{"compound": "K3GdF6", "space_group": "P21/c", "method": "r²SCAN+rVV10", "spin moment per Gd atom [μB]": 6.83}
{"compound": "GdCd4O(BO3)3", "space_group": "Cm", "method": "optB88-vdW", "spin moment per Gd atom [μB]": 6.78}
{"compound": "GdB6 (gadolinium hexaboride)", "space_group": "Pm-3m", "method": "PBE0", "spin moment per Gd atom [μB]": 7.07, "measured": "ordered moment 6.9 μB (for Gd, by neutron diffraction)"}
{"compound": "rock-salt gadolinium mononitride", "method": "RPBE", "spin moment per Gd atom [μB]": 6.87, "measured": "GdN (Fm-3m): ordered moment 7 μB (film, 79.4 nm, for Gd, SQUID saturation magnetisation)"}
{"compound": "Gd3Ga5O12 (GGG)", "space_group": "Ia-3d", "method": "vdW-DF-cx", "spin moment per Gd atom [μB]": 6.83}
{"compound": "GdIr2", "space_group": "Fd-3m", "method": "HSEsol", "spin moment per Gd atom [μB]": 7.13}
{"compound": "CsGdHgSe3", "space_group": "Cmcm", "method": "BLYP", "spin moment per Gd atom [μB]": 6.87}
{"compound": "Ba3Gd2P4S16", "space_group": "Pbcn", "method": "r²SCAN0", "spin moment per Gd atom [μB]": 7.02}
{"compound": "CsGdZnTe3", "space_group": "Cmcm", "method": "HSE06 hybrid DFT", "spin moment per Gd atom [μB]": 7.04}
{"compound": "C15 GdAl2", "method": "vdW-DF3-opt2", "spin moment per Gd atom [μB]": 7.14}
{"compound": "GdScS3", "space_group": "Pnma", "method": "LAK", "spin moment per Gd atom [μB]": 7.00}
{"compound": "α-gadolinium dicarbide", "method": "DFT (PBE)", "spin moment per Gd atom [μB]": 6.81}
{"compound": "GdRh2Si2", "space_group": "I4/mmm", "method": "PBE0", "spin moment per Gd atom [μB]": 7.17}
{"compound": "BaGd2ZnO5", "space_group": "Pnma", "method": "B3LYP", "spin moment per Gd atom [μB]": 6.88}
{"compound": "Gd2CuO4", "space_group": "I4/mmm", "method": "HSE06 hybrid DFT", "spin moment per Gd atom [μB]": 6.86, "spin moment per Cu atom [μB]": 0.66}
{"compound": "GdRu2", "space_group": "P6_3/mmc", "method": "B3LYP", "spin moment per Gd atom [μB]": 7.19, "spin moment per Ru atom [μB]": 0.78}
{"compound": "GdIn3", "space_group": "Pm-3m", "method": "optB86b-vdW", "spin moment per Gd atom [μB]": 7.00}
{"compound": "GdPt", "space_group": "Pnma", "method": "rev-vdW-DF2", "spin moment per Gd atom [μB]": 6.96}
{"compound": "Ba2GdNbO6 (barium gadolinium niobate)", "space_group": "I4/m", "method": "DFT (PBE)", "spin moment per Gd atom [μB]": 6.78}
{"compound": "Gd4GaSbS9", "space_group": "Aea2", "method": "DFT (PBE)", "spin moment per Gd atom [μB]": 6.89}
{"compound": "Gd(NO3)(OH)2", "space_group": "P2_1", "method": "rVV10", "spin moment per Gd atom [μB]": 6.83}
{"compound": "Ba2GdInSe5", "space_group": "Cmc2_1", "method": "r2SCAN meta-GGA", "spin moment per Gd atom [μB]": 6.98}
{"compound": "Ba2GdInTe5", "space_group": "Cmc2_1", "method": "DFT (PBE)", "spin moment per Gd atom [μB]": 6.90}
{"compound": "GdAg2", "space_group": "I4/mmm", "method": "optB88-vdW", "spin moment per Gd atom [μB]": 6.97}